[DFT-PBEsol] MoCrBi4 (space group No. 5), ε_[001] = +3%, uniaxial: net magnetization = 0.00 μB per atom
[MACE-MPA-0 (machine-learned potential)] CaMgS2 (space group No. 166): cell volume per atom = 20.5 Å³ per atom
[DFT-PBE] Ga2NP (space group No. 156), in the Al2NP lattice: density of states within about 0.2 eV of the Fermi energy = 0.076 states/eV per atom
[DFT-PBEsol] Cs2Pb2Cl3Br3 (space group No. 99), under 1 GPa: calculated lowest direct band-gap energy E_dir = 1.845 eV [experimental value: CsPbBr1.5Cl1.5 (alloy, Pnma) at ambient pressure: band gap = 2.6 eV (diffuse reflectance)]
[DFT-PBEsol] HfCoNiSi2 (space group No. 119), shear strain of +2.25% between the [100] and [001] directions: average nearest-neighbour interatomic distance = 2.344 Å, min. Hf–1NN distance = 2.828 Å, maximum first-shell Hf–neighbour separation r_max = 3.072 Å
[DFT-PBE] Sr2RuSnO6 (space group I4/m), +1.6% uniaxial strain along [001], other dimensions held: average nearest-neighbour interatomic distance = 2.145 Å, min. Ru–1NN distance = 2.012 Å, maximum first-shell Ru–neighbour separation r_max = 2.039 Å
[PET-OMat-S (machine-learned potential)] GeBiSbTe4 (space group No. 119): minimum optical phonon frequency ω_min at the Γ point (imaginary modes negative) = -89.13 1/cm
[revPBE] vanadium ditelluride (VTe2), two-dimensional (2D) nanosheet (remark: doubtful): work function = 4.77 eV
[DFT-PBEsol] Li7TaO6 (space group No. 146): calculated band gap E_g = 4.43 eV
[DFT-r2SCAN] GdLuO3 (space group No. 156): net magnetization = 1.40 μB per atom
[DFT-r2SCAN] ordered Ge1.5Si1.5N4 (space group No. 9), under 5 GPa: calculated band gap E_g = 4.24 eV
[DFT (LDA)] cubic cesium lead bromide, ε_[110] = -1.5%, uniaxial: hole conductivity effective mass (directional harmonic mean) = 0.133 m₀ [experimental value: unstrained CsPbBr3 (Pnma): hole mass = 0.24 m_e (single crystal, angle-resolved photoelectron spectroscopy)]
[DFT-r2SCAN] WMoPtSi3 (space group Amm2), on the lattice of WMoGeSi3: density of states within about 0.2 eV of the Fermi energy = 0.672 states/eV per atom
[MS2] lithium indium telluride (LiInTe2) (space group No. 115): formation enthalpy = -0.65 eV atom⁻¹
[HSE06@PBE] ordered HfS0.25Se1.75 (space group No. 156), biaxially strained by +2% in the (0001) plane: calculated band gap E_g = 1.41 eV
[DFT-PBEsol] KLaCrO3 (space group No. 44), in the KYCrO3 lattice: net magnetization = 0.48 μB per atom
[MACE-MPA-0 (machine-learned potential)] copper scandium oxide (CuScO2) (space group No. 194), in the CuGaO2 lattice: minimum optical phonon frequency ω_min at the Γ point (imaginary modes negative) = 46.74 1/cm
[DFT-PBEsol] CdS (space group F-43m), on the lattice of CdSe: shear modulus (VRH average) = 19.54 GPa, E_VRH = 48.69 GPa, elastic stiffness constant C11 = 48.82 GPa, elastic stiffness constant C12 = 23.54 GPa, elastic stiffness constant C44 = 26.16 GPa [experimental value: unstrained CdS (P63mc): shear modulus = 15 GPa, Young's modulus = 41 GPa (polycrystal, 298 K)]
[DFT-PBE] mullite-type Bi2Al4O9, biaxially strained by -2% in the (001) plane: conduction-band effective mass = 0.57 m₀
[PBE+U] NaMn2SnF9 (space group No. 15): calculated k-mesh bandgap (can be wider than the actual bandgap, values under 0.1 eV given as 0) = 0.99 eV
[DFT-PBEsol] HfTiSn2O8 (space group No. 156), ε_[0001] = +1%, uniaxial: cell volume per atom = 28.4 Å³ per atom
[DFT-PBEsol] wurtzite indium arsenide (remark: doubtful): theoretical density = 5.613 g cm⁻³ [experimental value: InAs (F-43m): density = 5.672 g/cm³ (single crystal, 293 K)]
[DFT (LDA)] CdZnW2O8 (space group No. 3), ε_[010] = -1.5%, uniaxial (remark: doubtful): conduction-band effective mass = 2.17 m₀
[DFT-r2SCAN] ordered Ge0.0625Si0.9375 (space group No. 38), biaxially strained by +1% in the (010) plane: maximum first-shell Ge–neighbour separation r_max = 2.411 Å, strain perpendicular to the (010) plane = -0.446 %